Computed values

Q: What does GGA-PBEsol give for the tantalum titanium phosphide TaTi3P4 (No. 5) (at 4 GPa)?
A: The N(E) within ~0.2 eV of E_F is 0.908 states/eV per atom.

Task: estimate the r²SCAN result for the Pd-Cu compound Pd2Cu13 (No. 2) (-1.5% biaxial strain in the (001) plane).
Answer: N(E) within ~0.4 eV of E_F 0.308 states/eV per atom, E_strained − E_unstrained 3.248 meV per atom and mean in-plane stress σ_∥ (positive = tensile) -2.845 GPa

Task: estimate the HSE result for YP5 (P21/m) (+3% uniaxial strain along [100]).
Answer: calculated lowest direct band-gap energy E_dir 1.350 eV, E_strained − E_unstrained 5.503 meV per atom and σ (uniaxial, tension positive) 2.879 GPa

Task: estimate the HSE result for the terbium copper carbide TbCuC2 (No. 38).
Answer: calculated energy band gap 0.00 eV

Task: estimate the r2SCAN+D3(BJ) result for tin(IV) fluoride (SnF4) (No. 217) (remark: doubtful: two programs disagree under rev-vdW-DF2).
Answer: mean atomic volume 12.7 Å3/atom
In the lab, SnF4 (I4/mmm) shows a volume of 13.01 Å³/atom (diffraction).

Q: What does vdW-DF-C09 give for the Al-W compound AlW8 (No. 139)?
A: The calculated energy band gap is 0.00 eV.

Task: estimate the AM05 result for CrGa (Pm-3m) (-0.8% uniaxial strain along [111]).
Answer: magnetic moment 0.00 Bohr magnetons per atom

Task: estimate the HSE result for the yttrium platinum boride Y2Pt6B (No. 225).
Answer: wavenumber of the lowest-lying optical phonon at the Brillouin zone centre (negative if imaginary) 73.63 cm^-1